Calculations on Lu3AlN [No. 221] with r2SCAN yield a formation energy from the elements of -1.05 eV atom⁻¹.

With r2SCAN, we obtain for half-Heusler LiMgSb a calculated band-gap energy of 1.53 eV.

Calculations on NaSc(CO3)2 [No. 148] with HSE06 yield a calculated band-gap energy of 5.98 eV.

With r²SCAN+U, we obtain for Li3NiFe2O6 [No. 2] an average volume per atom of 8.9 A^3/atom.

With r2SCAN, we obtain for Tl2SrTe4 [No. 66] a density of 6.40 g/cm³, a decomposition energy ΔE_d (compound minus competing phases) of 82 meV atom⁻¹ and a cohesive energy of 2.82 eV atom⁻¹.

With r²SCAN+U+rVV10, we obtain for ZnMnWBr7 [No. 12] (remark: the magnetic order is undecided) a magnetic moment per atom of 0.50 Bohr magnetons per atom.

Calculations on Ag2CrO4 [No. 70] with PBE yield a calculated direct gap E_g^dir of 0.83 eV.

With HSE06, we obtain for tetradymite-type Sb2Te2Se [No. 166] a calculated direct gap E_g^dir of 0.35 eV. When it is measured, the band gap is 0.34 eV (296 K, optical transmission).

With r2SCAN, we obtain for Lu2CuRuO6 [P21/m] a density of 9.19 g/cm³, a decomposition energy ΔE_d (compound minus competing phases) of 64 meV atom⁻¹ and a cohesive energy of 5.98 eV atom⁻¹.

Calculations on MgAgP [No. 216] with r2SCAN yield a formation energy from the elements of -0.41 eV atom⁻¹.

Calculations on Ta2RhIrSn2 [P-4m2] with HSE06 yield a calculated band-gap energy of 1.52 eV.

With HSE06+D3, we obtain for NaNbS2 [No. 194] a formation energy from the elements of -1.48 eV atom⁻¹.